First-principles data

At the MACE-MPA-0+D3(BJ) (machine-learned potential) level, Kr (P63/mmc) shows an average volume per atom of 50 Å3/atom.

At the MS2 level, Ti2PBi (P63/mmc) shows an average volume per atom of 18 Å3/atom.

According to GGA-PBEsol, Au3Cu4In2 (C2/m) has an average volume per atom of 15 Å3/atom.

When Zr (Im-3m) is measured, the volume is 23.72 Å³/atom (diffraction). According to vdW-DF2, beta-Zr (Im-3m) has an average volume per atom of 24 Å3/atom.

At the GGA-PBEsol level, Ge6Si5C3 (Cm) (-2% [001] uniaxial strain) shows an average volume per atom of 16 Å3/atom.

According to EAM (force field), the Ta-Mo compound Ta8Mo (I4/mmm) has an average volume per atom of 18 Å3/atom.

According to r²SCAN, the Ta-Ir compound TaIr2 (Cmcm) has an average volume per atom of 15 Å3/atom.

At the MACE-MPA-0 (machine-learned potential) level, YGaN2 (P-3m1) shows an average volume per atom of 12 Å3/atom.

At the r²SCAN level, Cs2SnCl3Br (I4mm) shows an average volume per atom of 39 Å3/atom.

According to r²SCAN, ordered In0.5Ga0.25Al0.25As (I-42m) has an average volume per atom of 26 Å3/atom.

According to vdW-DF2, CI2OS (P21/c) has an average volume per atom of 30 Å3/atom.

At the HSE06+D3 level, C2HgN2Se2 (C2/m) (at 0.5 GPa) shows an average volume per atom of 22 Å3/atom.

At the PET-OMat-S+D3(BJ) (machine-learned potential) level, CSe2 (Pbcn) shows an average volume per atom of 29 Å3/atom.

At the AM05 level, TiNb3C2P2 (P3m1) shows an average volume per atom of 13 Å3/atom.

At the r²SCAN level, the U-Cu compound UCu5 (F-43m) shows an average volume per atom of 14 Å3/atom.

According to HSE, the zirconium cadmium antimonide ZrCd2Sb (I-4m2) has an average volume per atom of 22 Å3/atom.

According to SevenNet-0+D3(BJ) (machine-learned potential), ordered Sc2Se1.5Te1.5 (R-3m) has an average volume per atom of 25 Å3/atom.

According to GGA-PBEsol, Al2SSe2 (Cc) (+1% uniaxial strain along [001]) has an average volume per atom of 24 Å3/atom.

At the LDA level, the tantalum manganese selenide Ta2MnSe4 (C2/m) (↑↑ spin arrangement) shows an average volume per atom of 19 Å3/atom.

According to r²SCAN, the indium tin bismuth antimonide In4Sn4BiSb3 (Pm) has an average volume per atom of 30 Å3/atom.

At the GGA-PBEsol level, the cadmium zinc tin oxide CdZnSnO4 (Pmma) (-2% [001] uniaxial strain) shows an average volume per atom of 13 Å3/atom.

According to rev-vdW-DF2, C2F6Se (P21/m) (at 3 GPa) has an average volume per atom of 12 Å3/atom.

According to rev-vdW-DF2, the magnesium tin oxide MgSn5O6 (P4mm) (at 6 GPa) has an average volume per atom of 15 Å3/atom.

In the lab, unstrained BaCu2O2 (I41/amd) shows a volume of 16.48 Å³/atom (diffraction). At the optB88-vdW level, the barium copper oxide BaCu2O2 (I41/amd) (biaxial ε_∥ = +3%, (001) plane) shows an average volume per atom of 17 Å3/atom.